Calculated properties

compound, symmetry, theory, effective isotropic shear modulus μ [GPa], effective isotropic Young modulus Y [GPa], ν (polycrystalline), C11 [GPa], C12 [GPa], C13 [GPa], experiment
L12 ScAl3, -, DFT (LDA), 79.0, 186, 0.179, 200, 45.1, 45.1, "shear modulus = 68 GPa, Young's modulus = 166 GPa (295 K), Poisson's ratio = 0.22 (L1_2, 298 K)"
γ'-MoC, P63/mmc, revTPSS, 139, 369, 0.324, 517, 173, 330, MoC (hexagonal): Poisson's ratio = 0.204
hcp Ho, P63/mmc, RPBE, 27.5, 67.3, 0.222, 77.4, 23.3, 19.9, "shear modulus = 26.3 GPa (hexagonal), Young's modulus = 67.1 GPa (293 K), Poisson's ratio = 0.231 (hcp), C11 = 76.12 GPa (α, hcp, single crystal, 300 K, adiabatic), C12 = 24.8 GPa (hcp, single crystal, 300 K), C13 = 20.6 GPa (hcp, single crystal, 300 K)"
hexagonal CdS, -, DFT (PBE), 17.3, 46.7, 0.354, 77.8, 44.5, 37.2, "shear modulus = 15 GPa (hexagonal, polycrystal, 293 K), Young's modulus = 42 GPa, Poisson's ratio = 0.38, C11 = 84.3 GPa (wurtzite), C12 = 50.4 GPa (greenockite, single crystal, 298 K, constant electric field), C13 = 46.2 GPa (hexagonal, single crystal)"